Simulation summary

Q: What does PBE+D3 give for Ga3AlAs4 [Cm]?
A: The calculated largest energy gap near the Fermi level is 0.484 eV and the calculated energy gap between occupied and unoccupied states is 0.484 eV.
In experiments on Ga0.75Al0.25As (alloy, F-43m), the band gap is 1.81 eV (film, 300 K, direct, reflectivity).

Task: estimate the GLLB-SC result for C6 Ge1 Si5 [P3m1].
Answer: calculated largest energy gap near the Fermi level 2.936 eV and calculated energy gap between occupied and unoccupied states 2.936 eV

Q: What does B3LYP give for In2Ga2AlAs5 [Cm]?
A: The calculated largest energy gap near the Fermi level is 1.025 eV and the calculated energy gap between occupied and unoccupied states is 1.025 eV.

Task: estimate the rVV10 result for Mo1 Se7 Te1 W3 [Cm].
Answer: calculated largest energy gap near the Fermi level 0.841 eV and calculated energy gap between occupied and unoccupied states 0.841 eV

Q: What does DFT-HSE06 give for a neutral native Se interstitial (Se_i) in Cd3 S1 Se1 Te1 [P3m1] (24-atom cell)?
A: The calculated largest energy gap near the Fermi level is 1.052 eV and the calculated energy gap between occupied and unoccupied states is 1.052 eV.

Q: What does DFT (LDA) give for a two-dimensional crystal of Ge1 S1?
A: The calculated largest energy gap near the Fermi level is 1.174 eV and the calculated energy gap between occupied and unoccupied states is 1.174 eV.

Task: estimate the PBE+D4 result for Al1 N1 [Fm-3m].
Answer: calculated largest energy gap near the Fermi level 4.566 eV and calculated energy gap between occupied and unoccupied states 4.566 eV
In experiments on Al1 N1 (P63mc), the band gap is 6.02 eV.

Task: estimate the DFT-PBE result for a neutral As vacancy defect (Vac_As) in ZB GaAs (32-atom cell).
Answer: calculated largest energy gap near the Fermi level 0.511 eV and calculated energy gap between occupied and unoccupied states 0.000 eV
Experiment gives undoped GaAs (zincblende, F-43m) a band gap of 1.42 eV (300 K, spectroscopic ellipsometry).

Task: estimate the HSE03 result for substitutional S on the N site (S_N) (site 3 of 6) in Al1 N2 Sc1 [P3m1] (1 in 18).
Answer: calculated largest energy gap near the Fermi level 3.223 eV, calculated energy gap between occupied and unoccupied states 0.000 eV, total magnetic moment per cell 1 μB and largest on-site spin moment 0.182 μB

Q: What does DFT-PBEsol give for Cd2 Mg1 S3 [Pmn2_1]?
A: The calculated largest energy gap near the Fermi level is 1.474 eV and the calculated energy gap between occupied and unoccupied states is 1.474 eV.

Task: estimate the DFT-r2SCAN result for a neutral O vacancy defect (Vac_O) (site 2 of 2) in anhydrite II (CaSO4) (36-atom cell).
Answer: calculated largest energy gap near the Fermi level 5.924 eV and calculated energy gap between occupied and unoccupied states 5.924 eV

Task: estimate the DFT-HSE06 result for Sb substituting for Ge in Ge3Si3N8 [P-6] (11.1% Sb).
Answer: calculated largest energy gap near the Fermi level 2.402 eV, calculated energy gap between occupied and unoccupied states 1.039 eV, total magnetic moment per cell 1 μB and largest on-site spin moment 0.199 μB

Q: What does r2SCAN0 give for Bi1 Li2 Nb1 O6 [R-3]?
A: The calculated largest energy gap near the Fermi level is 3.631 eV and the calculated energy gap between occupied and unoccupied states is 3.631 eV.

Q: What does PBE+D3 give for Ga3 In1 Se4 [P3m1]?
A: The calculated largest energy gap near the Fermi level is 0.665 eV and the calculated energy gap between occupied and unoccupied states is 0.665 eV.

Task: estimate the rSCAN result for La3 O6 Y1 [P3m1].
Answer: calculated largest energy gap near the Fermi level 4.334 eV and calculated energy gap between occupied and unoccupied states 4.334 eV

Q: What does HSE06+D3(BJ) give for Mg2H2O3 [P-3m1]?
A: The calculated largest energy gap near the Fermi level is 5.976 eV and the calculated energy gap between occupied and unoccupied states is 5.976 eV.

Q: What does DFT (LDA) give for Cd2 Se1 Te1 [P-4m2]?
A: The calculated largest energy gap near the Fermi level is 0.360 eV and the calculated energy gap between occupied and unoccupied states is 0.360 eV.

Task: estimate the DFT-HSE06 result for a neutral Sn vacancy defect (Vac_Sn) in K2 O3 Sn1 [Pnma] (24-atom cell) (remark: doubtful).
Answer: calculated largest energy gap near the Fermi level 1.050 eV

Task: estimate the HSE06@PBE result for substitutional Ta on the Nb site (Ta_Nb) in I2 Nb1 O1 [C2] (25% Ta).
Answer: calculated largest energy gap near the Fermi level 1.551 eV and calculated energy gap between occupied and unoccupied states 1.551 eV
When I2 Nb1 O1 (C2) is measured, the optical gap is 1.74 eV (nanostructure, 100 nm, optical absorption).

Task: estimate the RPBE+D3 result for a neutral S-on-Se antisite (S_Se) (site 2 of 3) in Ga4 S1 Se3 [P3m1] (under +2% of biaxial strain in the (0001) plane, 32-atom cell) (remark: doubtful).
Answer: calculated largest energy gap near the Fermi level 0.612 eV

Task: estimate the DFT-PBE result for Cd1 S2 Se2 Zn3 [P3m1].
Answer: calculated largest energy gap near the Fermi level 1.167 eV and calculated energy gap between occupied and unoccupied states 1.167 eV

Q: What does DFT-PBEsol give for Hf substituting for Zr in La2Zr2O7 [Fd-3m] (1 in 8)?
A: The calculated largest energy gap near the Fermi level is 3.884 eV and the calculated energy gap between occupied and unoccupied states is 3.884 eV.

Q: What does DFT-PBE give for Al3 Ga1 Mg2 O8 [Cm]?
A: The calculated largest energy gap near the Fermi level is 3.445 eV and the calculated energy gap between occupied and unoccupied states is 3.445 eV.

Task: estimate the DFT-HSE06 result for Al1 O3 Sc1 [R32].
Answer: calculated largest energy gap near the Fermi level 6.296 eV and calculated energy gap between occupied and unoccupied states 6.296 eV

Q: What does DFT-PBEsol give for substitutional P on the C site (P_C) (next to 1 In and 3 V) in C2 In1 V1 [R3m] (25% P) (remark: doubtful: the moment doesn't fit the electron count, so bands are partly filled on this k-mesh)?
A: The calculated largest energy gap near the Fermi level is 0.472 eV and the calculated energy gap between occupied and unoccupied states is 0.000 eV.

Q: What does DFT-PBEsol give for a neutral K vacancy defect (Vac_K) (site 2 of 2) in Ca2 K3 O6 Sb1 [Fddd] (24-atom cell)?
A: The calculated largest energy gap near the Fermi level is 2.866 eV and the calculated energy gap between occupied and unoccupied states is 0.000 eV.

Task: estimate the HSE06@PBE result for Al1 Cd1 In1 Te4 [I-4].
Answer: calculated largest energy gap near the Fermi level 2.036 eV and calculated energy gap between occupied and unoccupied states 2.036 eV

Q: What does DFT-PBE give for Ta substituting for Hf in CdHfO3 [R3c] (1 in 6)?
A: The calculated largest energy gap near the Fermi level is 2.281 eV and the calculated energy gap between occupied and unoccupied states is 0.000 eV.

Q: What does r2SCAN+D3(BJ) give for a neutral Ca-on-Sn antisite in Ca3SnSe4 [Pmmm] (32-atom cell)?
A: The calculated largest energy gap near the Fermi level is 1.601 eV and the calculated energy gap between occupied and unoccupied states is 1.601 eV.

Task: estimate the DFT-HSE06 result for Mg3 O4 Zn1 [Pm-3m].
Answer: calculated largest energy gap near the Fermi level 3.934 eV and calculated energy gap between occupied and unoccupied states 3.934 eV

Q: What does PBE+D3(BJ) give for HfZrS4 [P2/m]?
A: The calculated largest energy gap near the Fermi level is 0.709 eV and the calculated energy gap between occupied and unoccupied states is 0.709 eV.

Task: estimate the PBE0+D3(BJ)-ATM result for a neutral Al vacancy defect (Vac_Al) (site 3 of 4) in Al4 Ga1 In1 N6 [Cm] (24-atom cell) (remark: doubtful: the moment doesn't fit the electron count, so bands are partly filled on this k-mesh).
Answer: calculated largest energy gap near the Fermi level 1.200 eV, calculated energy gap between occupied and unoccupied states 0.000 eV, total magnetic moment per cell 2 μB and largest on-site spin moment 0.595 μB